Simulation summary

Formula & Space group & Case & Method & Remark & Result & lab value \\
\hline
tetragonal Co$_2$Pt$_2$Cu$_3$ & I4mm, #107 & - & PET-OMat-S (machine-learned potential) & - & minimum optical phonon frequency ω$_{min}$ at the Γ point (imaginary modes negative) 69.68 cm^-1 & - \\
trigonal Cs$_2$MoI$_3$Br$_3$ & P$\bar{3}$m1, #164 & biaxial ε$_∥$ = +2%, (0001) plane & PET-OMat-S (machine-learned potential) & - & volume 44.0 A^3/atom & - \\
hexagonal Nb$_6$FeSb$_2$ & P$\bar{6}$2m, #189 & - & AM05 & - & theoretical band gap 0.00 eV & - \\
MgAg2Zn & P4/mmm & - & hybrid DFT (HSE06) & - & heat of formation -0.14 eV atom⁻¹ & - \\
triclinic Mg$_2$Zn$_3$Te$_2$O$_3$ & P1, #1 & - & DFT-PBEsol & - & volume 17.1 A^3/atom & - \\
triclinic Os$_2$As$_2$TeSe & P$\bar{1}$, #2 & - & DFT (r2SCAN) & - & heat of formation -0.31 eV atom⁻¹ & - \\
C6N4 & P21/c & +1.6% biaxial strain in the (010) plane & MVS & doubtful & hole effective mass (harmonic mean over directions) 2.293 m0 & - \\
WMoSSe2Te & P3m1 & +2% biaxial strain in the (0001) plane & r²SCAN+D3(BJ) & - & lattice parameter a 3.387 angstrom; unit cell dimension c 26.05 angstrom; mass density 7.663 g cm⁻³; mean distance to the closest neighbouring atom 2.563 angstrom; shortest Se–X distance (X in the first shell) 2.545 angstrom; longest Se–neighbour distance in the first coordination sphere 2.549 angstrom & - \\
tetragonal Mn$_2$PdAuSb$_2$ & P$\bar{4}$m2, #115 & - & DFT-PBEsol & - & volume 20.3 A^3/atom & - \\
rhombohedral PtPdNi$_2$ & R$\bar{3}$m, #166 & moments aligned ferromagnetically & DFT-PBEsol & - & lattice parameter a 2.650 angstrom; unit cell dimension c 50.81 angstrom; mass density 13.50 g cm⁻³; mean distance to the closest neighbouring atom 2.522 angstrom & - \\
tetragonal B$_7$NP$_6$ & I$\bar{4}$m2, #119 & biaxial ε$_∥$ = +1.5%, (001) plane & GFN1-xTB (tight binding) & - & volume 11.3 A^3/atom & - \\
trigonal MgS & P3m1, #156 & - & DFT-PBEsol & - & volume 22.6 A^3/atom & MgS (Fm-3m): volume 17.61 Å³/atom (diffraction) \\
tetragonal Fe$_3$Pt$_{12}$Al & P4/mmm, #123 & biaxial ε$_∥$ = +2.25%, (001) plane & hybrid DFT (HSE06) & - & net magnetization 0.42 Bohr magnetons per atom & - \\
V2Se3SH2 & Cm & - & HSE06+D3 & - & energy difference ΔE with respect to the Pm ordered configuration -0.930 meV per atom & - \\
orthorhombic GaAl$_3$P$_4$ & Pmm2, #25 & biaxial ε$_∥$ = +1.5%, (100) plane & DFT (LDA) & - & theoretical band gap 1.37 eV & - \\
trigonal Sr$_2$In$_6$Pb & P$\bar{3}$m1, #164 & - & DFT (r2SCAN) & - & heat of formation -0.39 eV atom⁻¹ & - \\
rhombohedral Hf$_2$NbMn$_3$ & R$\bar{3}$m, #166 & - & MACE-MPA-0 (machine-learned potential) & without LO-TO splitting & highest Γ-point phonon frequency 302 cm^-1 & - \\
orthorhombic SrNiPdAlSi & Pma2, #28 & using the SrNiPdGaSi cell parameters & hybrid DFT (HSE06) & - & density of states within about 0.4 eV of the Fermi energy 0.468 states/eV per atom & - \\
SnSbSe2 & P21/m & -1.5% biaxial strain in the (001) plane & DFT (r2SCAN) & - & volume 28.5 A^3/atom & - \\
tetragonal Cs$_2$ZnGeSe$_4$ & P4/nbm, #125 & - & SevenNet-0 (machine-learned potential) & - & heat of formation -0.83 eV atom⁻¹ & - \\
tetragonal MgTl$_2$CdF$_6$ & P4/mmm, #123 & P = 12 GPa & hybrid DFT (HSE06) & - & CBM effective mass 0.42 m0 & - \\
orthorhombic Fe$_5$B$_2$ & Cmmm, #65 & - & DFT-PBEsol & without LO-TO splitting & highest Γ-point phonon frequency 837 cm^-1 & - \\
tetragonal ZrPdCuIn & P4$_2$/mmc, #131 & - & DFT-PBEsol & doubtful & energy difference ΔE with respect to the F$\bar{4}$3m ordered configuration 16.07 meV per atom & - \\
triclinic C$_4$H$_8$N$_{10}$O$_8$ & P$\bar{1}$, #2 & - & r²SCAN+D3(BJ) & - & lattice parameter a 5.763 angstrom; unit cell dimension b 7.298 angstrom; unit cell dimension c 8.182 angstrom; mass density 1.898 g cm⁻³; mean distance to the closest neighbouring atom 1.197 angstrom; shortest C–X distance (X in the first shell) 1.312 angstrom & a = 5.769, b = 7.321, c = 8.406 Å (single crystal, 296 K, single-crystal X-ray diffraction, on the paper's own axes) \\